Computed values

Formula  Symmetry  Case  Theory  Remark  V/N [A^3/atom]  measured
ZnGePAs  R3m, #160  -  HSE  -  22  -
IO2F (iodyl fluoride)  Cc, #9  +1% (010) biaxial strain  r2SCAN+D3(BJ)  doubtful: it relaxed to a cell whose proportions differ from the given one's by over 8%  16  -
NaZnSH  R-3m, #166  -  optB88-vdW  -  17  -
Ca3Zn2Ga  P4/mmm, #123  -0.5% (100) biaxial strain  HSE  -  25  -
Sr2PtAl  R3m, #160  -2% axial strain in the [11-20] direction  HISS  -  34  -
RuPtCuAl3  I4/mmm, #139  -  GGA-PBEsol  -  13  -
Mg3HgS3Se  Cm, #8  -  LDA  -  24  -
Mo2NiRh  Pmm2, #25  -  AM05  -  13  -
NaCd2InBr6  R3  -  GGA-PBEsol  -  30  -
RuCuIn  P4/nmm, #129  -  GGA-PBEsol  -  15  -
Ca2Au2AsP  P3m1, #156  -  r²SCAN  doubtful  22  -
SrCaMo2O8  I-4, #82  -  PET-OMAD-S (machine-learned potential)  -  14  -
CsRbHCl  R3m, #160  -0.8% (0001) biaxial strain  WC  -  33  -
ScHfRuNi  F-43m, #216  -  SOGGA  -  16  -
CsRbKBi  F-43m  -  r²SCAN  -  45  -
CdMg2S2Se  R3m  -  PET-OMAD-S (machine-learned potential)  -  24  -
TlSnI3 (thallium tin triiodide)  R-3, #148  -  HSE  -  48  -
Ca3Cd2Cu2As4  P-3m1, #164  -  HSE  -  22  -
cubic antiperovskite Ca3SnO  -  +0.75% (110) biaxial strain  LDA  -  21  unstrained Ca3SnO (Pm-3m): volume = 22.59 Å³/atom (diffraction)
ScZrRuIr  F-43m  -  mBEEF  -  17  -
Cd2HgZnS4  R3m, #160  -  GGA-PBEsol  -  23  -
Cr3WSb8  P422, #89  -  GGA-PBEsol  -  20  -
TiPdAl  P63/mmc  -  HSE  -  15  -
LaNi2Ge2  I4/mmm, #139  -  r²SCAN  -  17  -